Calculated properties

According to MACE-MPA-0 (machine-learned potential), half-Heusler HfPtGe [F-43m] (-1% biaxial strain in the (110) plane) has an atomic volume of 19.4 Å³/atom.
According to r2SCAN, α-germanium telluride [R3m] has an atomic volume of 27.9 Å³/atom. Experiment gives GeTe (Fm-3m) a volume of 26.81 Å³/atom (diffraction).
At the PET-OMAD-S (machine-learned potential) level, In2AlN3 [I-4m2] shows an atomic volume of 13.7 Å³/atom.
According to r2SCAN, hexagonal cadmium telluride has an atomic volume of 35.0 Å³/atom. In the lab, CdTe (F-43m) shows a volume of 34.01 Å³/atom (diffraction).
According to WC, SrGaGeH [P3m1] (+1% biaxial strain in the (0001) plane) has an atomic volume of 19.0 Å³/atom.
According to PET-OMAD-S (machine-learned potential), L10 PtZn has an atomic volume of 13.9 Å³/atom. Experimentally, PtZn (P4/mmm) has a volume of 14.40 Å³/atom (diffraction).
According to PET-OMat-S (machine-learned potential), wurtzite indium nitride (-1.2% biaxial strain in the (0001) plane) has an atomic volume of 15.8 Å³/atom. Experimentally, unstrained InN (P63mc) has a volume of 15.39 Å³/atom (diffraction).
According to r2SCAN, Pd (palladium) [Fm-3m] has an atomic volume of 14.9 Å³/atom. Experimentally, it has a volume of 14.71 Å³/atom (diffraction).
According to r2SCAN, Cu2Al3 [P-3m1] (-1% biaxial strain in the (0001) plane) has an atomic volume of 14.3 Å³/atom.
According to WC, Cu3InGa2O6 [C2/m] has an atomic volume of 11.9 Å³/atom.
According to CHGNet 0.3.0 (machine-learned potential), B2 AuZn [Pm-3m] has an atomic volume of 16.3 Å³/atom. When it is measured, the volume is 15.58 Å³/atom (diffraction).
At the PBEsol level, galena (PbS) [Fm-3m] shows an atomic volume of 25.6 Å³/atom. When it is measured, the volume is 25.86 Å³/atom (120 K, diffraction).
According to PBE+D3(BJ), beta-H2CdO2 (-0.8% biaxial strain in the (0001) plane) has an atomic volume of 10.0 Å³/atom. In experiments on unstrained H2CdO2 (Cm), the volume is 9.85 Å³/atom (diffraction).
At the Stillinger-Weber (force field) level, Zn2HgSeTe2 [I-4m2] shows an atomic volume of 28.0 Å³/atom.
At the r2SCAN level, Al (aluminum) [I4/mmm] shows an atomic volume of 15.9 Å³/atom. As measured, Al (Fm-3m) has a volume of 16.60 Å³/atom (diffraction).
At the PET-MAD-S 1.6 (machine-learned potential) level, GeC (germanium carbide) [R-3m] (+2% uniaxial strain along [1-100]) shows an atomic volume of 12.4 Å³/atom.
According to PBEsol, zincblende aluminum arsenide (-2.25% biaxial strain in the (001) plane) has an atomic volume of 22.3 Å³/atom. Experimentally, unstrained AlAs (F-43m) has a volume of 22.67 Å³/atom (diffraction).
According to SCAN, zincblende mercury selenide [F-43m] has an atomic volume of 29.1 Å³/atom. When HgSe (F-43m) is measured, the volume is 28.07 Å³/atom (diffraction).
According to PBEsol, Si2GeSn [P-4m2] (-1% biaxial strain in the (001) plane) has an atomic volume of 23.7 Å³/atom.
According to PET-OMAD-S (machine-learned potential), rocksalt barium sulfide has an atomic volume of 31.9 Å³/atom. As measured, it has a volume of 32.58 Å³/atom (diffraction).
According to PBEsol, LiPd2Sn [Fm-3m] has an atomic volume of 15.3 Å³/atom. In the lab, it shows a volume of 15.36 Å³/atom (diffraction).
According to RPBE, TiMoN [P3m1] has an atomic volume of 12.5 Å³/atom.
At the PET-MAD-S 1.6+D3(BJ) (machine-learned potential) level, BAlP2 [P3m1] shows an atomic volume of 15.7 Å³/atom.
At the r2SCAN level, antifluorite lithium selenide (-1.6% uniaxial strain along [001]) shows an atomic volume of 17.7 Å³/atom. As measured, unstrained Li2Se (Fm-3m) has a volume of 18.05 Å³/atom (diffraction).
According to PBEsol, Na2PbO2 [I4/mmm] has an atomic volume of 16.0 Å³/atom.
According to PET-OMAD-S (machine-learned potential), YNi2B2C [I4/mmm] has an atomic volume of 10.6 Å³/atom.
At the PBE level, CdZnSe2 [R3m] shows an atomic volume of 26.5 Å³/atom.
At the LDA level, half-Heusler TiRhSb shows an atomic volume of 18.2 Å³/atom.
According to PBE+rVV10L, C15 ZrMo2 [Fd-3m] has an atomic volume of 18.2 Å³/atom. In the lab, it shows a volume of 18.15 Å³/atom (diffraction).
According to r2SCAN, hexagonal close-packed zinc has an atomic volume of 14.6 Å³/atom. When Zn (P63/mmc) is measured, the volume is 15.21 Å³/atom (diffraction).
At the EAM (force field) level, TiWMoAl [F-43m] shows an atomic volume of 17.0 Å³/atom.
According to PET-MAD-S 1.6 (machine-learned potential), zincblende indium phosphide (at 2 GPa) has an atomic volume of 25.0 Å³/atom. Measurements on InP (F-43m) at ambient pressure find a volume of 25.27 Å³/atom (diffraction).